Calculated properties

We ran LDA on CuAu-I ordered In<sub>0.5</sub>Ga<sub>0.5</sub>As (remark: without LO-TO splitting) and found that its maximum zone-center phonon frequency (no LO-TO splitting) is 244 cm⁻¹. We ran MACE-MPA-0 (machine-learned potential) on Cs2Pb2Cl3I3 [P-4m2] (remark: without LO-TO splitting) and found that its maximum zone-center phonon frequency (no LO-TO splitting) is 213 cm⁻¹. We ran PBEsol+D3 on zinc-blende indium(III) arsenide (-1.5% (001) biaxial strain) (remark: without LO-TO splitting) and found that its maximum zone-center phonon frequency (no LO-TO splitting) is 224 cm⁻¹. When unstrained InAs (F-43m) is measured, the highest zone-centre phonon is 215 cm⁻¹ (polycrystal, far-infrared reflectivity). When hexagonal close-packed ruthenium metal (+2.25% (10-10) biaxial strain) is calculated with GGA-PBE (remark: without LO-TO splitting), the maximum zone-center phonon frequency (no LO-TO splitting) is 217 cm⁻¹. We ran r2SCAN+D3(BJ) on CuAu-ordered AlGaN2 [P-4m2] (+2% biaxial strain in the (001) plane, other dimensions held) (remark: without LO-TO splitting) and found that its maximum zone-center phonon frequency (no LO-TO splitting) is 678 cm⁻¹. We ran GGA-PBE on Al2 Ga1 Sb3 [Imm2] (remark: without LO-TO splitting) and found that its maximum zone-center phonon frequency (no LO-TO splitting) is 304 cm⁻¹. We ran GGA-PBEsol on rock-salt lead(II) telluride (+2.4% [001] uniaxial strain, lateral dimensions fixed) (remark: without LO-TO splitting) and found that its maximum zone-center phonon frequency (no LO-TO splitting) is 42 cm⁻¹. Experiment gives unstrained PbTe (Fm-3m) a highest zone-centre phonon of 31.69 cm⁻¹ (300 K, zone-centre TO phonon). We ran GGA-PBEsol on ZrNF [F-43m] (+0.5% uniaxial strain along [001]) (remark: without LO-TO splitting) and found that its maximum zone-center phonon frequency (no LO-TO splitting) is 522 cm⁻¹.